## Cs2KAs (P63/mmc)
r2SCAN+rVV10, from the elastic constants results
polycrystalline P-wave velocity V_P: 2.50 km s⁻¹
v_t (polycrystal): 1.38 km s⁻¹
Debye characteristic temperature from elastic data: 131 K

## trigonal RuSrSbO6 (P-31m, #162)
DFT-r2SCAN results
calculated E_g^dir: 1.19 eV

## orthorhombic Zn7Sm2 (Cmcm, #63)
DFT-PBE results
shear modulus: 17.3 GPa
Young's modulus (Y): 48 GPa

## monoclinic Mn3CrSb4 (P2/m, #10)
DFT-r2SCAN results
maximum magnetic moment on an individual atom: 3.98 μ_B
saturation magnetization: 0.98 T
absolute spin polarisation at the Fermi level: 28 %
ferromagnetic stabilization energy relative to the lowest competing magnetic order: 45 meV per magnetic atom

## orthorhombic FeHPO3 (Pnma, #62)
r2SCAN+U results
bulk modulus of elasticity: 79 GPa
shear modulus: 48 GPa
Young's modulus (Y): 120 GPa

## Ag5Bi3S7 (R3m)
DFT-PBE results
calculated bandgap: 0.0 eV

## Rb2Pt6Hg (P-3m1)
DFT-r2SCAN results
average volume per atom: 21 Å³ per atom

## triclinic MoCs3O3 (P-1, #2)
DFT-r2SCAN results
density: 4.89 g/cm³
ΔE vs. competing phases: 64 meV atom⁻¹
cohesive energy of the solid: 3.97 eV per atom

## triclinic GdRb3Cs6Te6 (P1, #1)
DFT-PBE results
density: 3.38 g/cm³
ΔE vs. competing phases: 44 meV atom⁻¹
cohesive energy of the solid: 2.63 eV per atom

## triclinic MoFe3O6 (P-1, #2)
r2SCAN+U results
E_f: -1.7 eV per atom

## CsZnSb (P4/nmm)
DFT-r2SCAN results
E_f: -0.5 eV per atom

## hexagonal Cs3OBr (P6_3/mmc, #194)
r2SCAN+rVV10 results
average volume per atom: 36 Å³ per atom

## perovskite KVF3 (Pm-3m)
DFT-r2SCAN results
average volume per atom: 14 Å³ per atom
observed: volume = 14.10 Å³/atom (diffraction)

## LiCuSi (Fmmm)
DFT-r2SCAN results
average volume per atom: 13 Å³ per atom

## Ba2Be3O5 (P-3c1)
DFT-r2SCAN results
density: 4.62 g/cm³
ΔE vs. competing phases: 15 meV atom⁻¹
cohesive energy of the solid: 5.88 eV per atom

## SnWO4 (I41/amd)
DFT-r2SCAN results
magnetization M: 0.0 μB/atom

## trigonal HeCs2SiF6 (P-3m1, #164)
r2SCAN0 results
average volume per atom: 22 Å³ per atom

## rhombohedral ReNbLa2N6 (R3, #146)
r2SCAN+rVV10 results
ΔE vs. competing phases: -20 meV atom⁻¹

## NaTlO (P4/nmm)
DFT-HSE06 results
calculated E_g^dir: 1.40 eV
density: 6.74 g/cm³
ΔE vs. competing phases: 121 meV atom⁻¹

## K2Ge4O9 (P63/m)
DFT-r2SCAN results
E_f: -1.9 eV per atom

## orthorhombic GaFeMnO4 (Imma, #74)
r2SCAN+U results
K_0: 179 GPa

## rhombohedral Al8MgSc4 (R3m, #160)
DFT-r2SCAN results
average volume per atom: 19 Å³ per atom

## orthorhombic Nb2Ca2O7 (Cmc2_1, #36)
DFT-r2SCAN results
average volume per atom: 13 Å³ per atom
observed: Nb2Ca2O7 (Pna21): volume = 12.72 Å³/atom (diffraction)

## tetragonal PdPbF4 (P4_2/mmc, #131)
DFT-r2SCAN results
magnetization M: 0.0 μB/atom